{"formula": "CsCl-type TmAu", "xc": "DFT (PBEsol)", "E_form [eV/atom]": -0.91}
{"formula": "rutile MnF2", "expt.": "formation enthalpy = -190 kcal/mol (298 K)", "xc": "HSEsol", "E_form [eV/atom]": -2.92}
{"formula": "Cs2AgSbCl6 double perovskite", "sg": "Fm-3m", "xc": "vdW-DF3-opt2", "E_form [eV/atom]": -1.48}
{"formula": "Bi2I4O13", "sg": "P212121", "xc": "r²SCANh", "E_form [eV/atom]": -0.56}
{"formula": "Tl2TeBr6", "sg": "P4/mnc", "xc": "r²SCAN0", "E_form [eV/atom]": -0.71}
{"formula": "antifluorite K2Se", "sg": "Fm-3m", "expt.": "formation enthalpy = -373 kJ/mol (CaF2 structure (C1), 298 K)", "xc": "r2SCAN meta-GGA", "E_form [eV/atom]": -1.30}
{"formula": "1T-TiS2", "expt.": "formation enthalpy = -1.4064 eV/atom (A (low-temperature solid), 298 K)", "xc": "MS2", "E_form [eV/atom]": -1.43}
{"formula": "tetragonal TlInSe2", "sg": "I4/mcm", "xc": "r2SCAN meta-GGA", "E_form [eV/atom]": -0.68}
{"formula": "rock-salt RbI", "sg": "Fm-3m", "expt.": "formation enthalpy = -328 kJ/mol (298 K)", "xc": "r²SCAN+rVV10", "E_form [eV/atom]": -1.71}
{"formula": "BaZnOS", "sg": "Cmcm", "xc": "BLYP", "E_form [eV/atom]": -1.87}
{"formula": "CsTmCdTe3", "sg": "Cmcm", "xc": "r²SCAN+D4", "E_form [eV/atom]": -1.27}
{"formula": "Ca5(BO3)3F", "sg": "Cm", "xc": "r²SCAN0", "E_form [eV/atom]": -3.27}
{"formula": "beta-GaS", "expt.": "formation enthalpy = -196 kJ/mol", "xc": "PBE0", "E_form [eV/atom]": -0.77}
{"formula": "B2 RuAl", "expt.": "formation enthalpy = -109 kJ/mol (calorimetry)", "xc": "DFT (PBEsol)", "E_form [eV/atom]": -0.63}
{"formula": "NaClO3", "sg": "P213", "expt.": "formation enthalpy = -366 kJ/mol, or -0.759 eV/atom (298 K)", "xc": "PBE0", "E_form [eV/atom]": -0.63}
{"formula": "L12 FePd3", "sg": "Pm-3m", "expt.": "formation enthalpy = -63.99 kJ/mol (high-temperature direct synthesis calorimetry)", "xc": "r²SCAN+D4", "E_form [eV/atom]": -0.15}